Simulation summary

compound  space group  case  measured  functional  remark  result
YInTe2  #160  -  -  GGA-PBEsol  -  calculated band gap Eg 0.00 eV
Sr2In2O5  C2/m  -  -  GGA-PBEsol  -  Debye temperature derived from elastic moduli 386.1 K
ZnAg2SiS2Se2  #42  -  -  r²SCAN  -  density 4.921 g/cm^3; mean NN distance 2.311 angstrom; unit-cell parameter a 7.535 angstrom; lattice parameter b 7.776 angstrom; unit cell dimension c 12.24 angstrom; mean nearest-neighbour (NN) distance of selenium for a coordination number of 4 2.516 angstrom
EuOH  #166  under biaxial strain of -1.5% in the (0001) plane  -  GGA-PBEsol  without LO-TO splitting  highest Γ-point phonon frequency 940 cm-1
In2CaGe2  #164  -  -  PET-OMAD-S (machine-learned potential)  -  K0 49 GPa
ZnCd3S4  #215  -  -  GGA-PBEsol  -  frequency of the lowest Γ-point optical mode (negative values denote imaginary frequencies) 54.35 cm-1; isotropic average of the lattice thermal conductivity tensor at room temperature 10.79 W m⁻¹ K⁻¹; isotropic average of the lattice thermal conductivity tensor at room temperature in the absence of isotopic disorder 11.38 W m⁻¹ K⁻¹
KPbSeI  R3m  -  -  HSE06  -  calculated direct band gap 3.027 eV
YHSSe  #11  -  -  r²SCAN  -  Γ-point frequency of the computational cell's topmost phonon branch 2675 cm-1
AlGa2In  #47  -  -  r²SCAN  -  formation energy per atom 0.08 eV atom⁻¹
InScK2I4Br2  #2  -  -  AM05  -  calculated direct band gap 1.946 eV
PdS  #131  -  -  GGA-PBEsol  -  C44 13.04 GPa; Γ-point frequency of the computational cell's topmost phonon branch 415.9 cm-1; Voigt-Reuss-Hill Poisson ratio ν_VRH 0.417; polycrystalline longitudinal sound velocity 4.774 km s⁻¹; transverse acoustic velocity vT in polycrystalline form 1.802 km s⁻¹; Debye temperature derived from elastic moduli 230.6 K
Rb3Cr3TeS5  Cm  -  -  r²SCAN  -  formation energy per atom -1.12 eV atom⁻¹
Si5C  I-4m2  +1.5% biaxial strain in the (001) plane  -  WC  -  near-Fermi-level density of states (DOS, window half-width ≈ 0.2 eV) 0.046 states/eV per atom
PdPtHf4  #123  -1.2% [001] uniaxial strain  -  PET-OMAD-S (machine-learned potential)  -  frequency of the lowest Γ-point optical mode (negative values denote imaginary frequencies) 61.94 cm-1
Sn3Ge2Si3  #156  -  -  HISS  -  calculated band gap Eg 0.00 eV
A15 V3Au  Pm-3n  +1.6% biaxial strain in the (110) plane  -  AM05  -  near-Fermi-level density of states (DOS, window half-width ≈ 0.2 eV) 1.787 states/eV per atom
ScAgFr2Br2Cl4  #139  -  -  AM05  -  atomic volume 30.7 Å³/atom
C15 Laves phase V2Ta  -  -2% [110] uniaxial strain  unstrained V2Ta (Fd-3m): volume 15.29 Å³/atom (diffraction)  r²SCAN  -  atomic volume 14.9 Å³/atom
antiperovskite InSc3N  #221  under uniaxial strain of -3.6% in the [110] direction, other dimensions fixed  -  r²SCAN  -  mean NN distance 2.365 angstrom; shortest bond length from Sc to its first coordination sphere 2.188 angstrom; longest center-to-vertex distance in the Sc coordination polyhedron 2.227 angstrom
ZnFr2F5  #123  -  -  PET-MAD-S 1.6 (machine-learned potential)  -  G_VRH 20.62 GPa; Hill-averaged Young's modulus 52.60 GPa; C11 64.69 GPa; C12 15.66 GPa; C13 28.68 GPa; C33 83.41 GPa
Ge2C3  #160  -  -  LDA  -  atomic volume 10.3 Å³/atom
Hg3CdO4  #6  under biaxial strain of -1% in the (010) plane  -  r2SCAN+D3(BJ)  -  atomic volume 15.2 Å³/atom
AlLi2BSe4  #82  -  -  r2SCAN+D4  -  atomic volume 20.3 Å³/atom
ilmenite-type MnNaCl3  -  -  -  revM11  -  largest local spin magnetic moment μ_spin 4.629 Bohr magnetons
W2TiCuAl8  P312  -  -  HSE06  doubtful: it includes the strain energy of another functional's geometry  formation energy per atom -0.10 eV atom⁻¹
AlGaBaTe4  #125  -  -  r²SCAN  -  hole effective mass (harmonic mean over directions) 0.662 m_0
Pt2AgAu  P2/m  -  -  SOGGA  -  frequency of the lowest Γ-point optical mode (negative values denote imaginary frequencies) 75.25 cm-1
MnGa  P213  -  -  PET-OMat-S (machine-learned potential)  -  atomic volume 14.0 Å³/atom
V2WMo2  R-3m  -  -  r²SCAN  -  phonon-induced electrical resistivity parallel to the basal plane at room temperature 6.828 μΩ-cm; phonon-limited resistivity along the c axis at room temperature 8.362 μΩ-cm; λe-ph 0.274; average distance an electron travels between collisions at room temperature 13.17 nm
B6AlP5As2  #160  -  -  GGA-PBEsol  -  atomic volume 13.0 Å³/atom
T′-phase CuLa2O4  -  under biaxial strain of +2% in the (110) plane  -  r²SCAN  -  near-Fermi-level density of states (DOS, window half-width ≈ 0.2 eV) 0.108 states/eV per atom; E(ε) − E(0) 10.09 meV per atom; mean in-plane stress σ∥ (positive = tensile) 5.470 GPa
akimotoite (MgSiO3)  -  -  bulk modulus 210 GPa (ilmenite)  PET-OMAD-S (machine-learned potential)  -  K0 197 GPa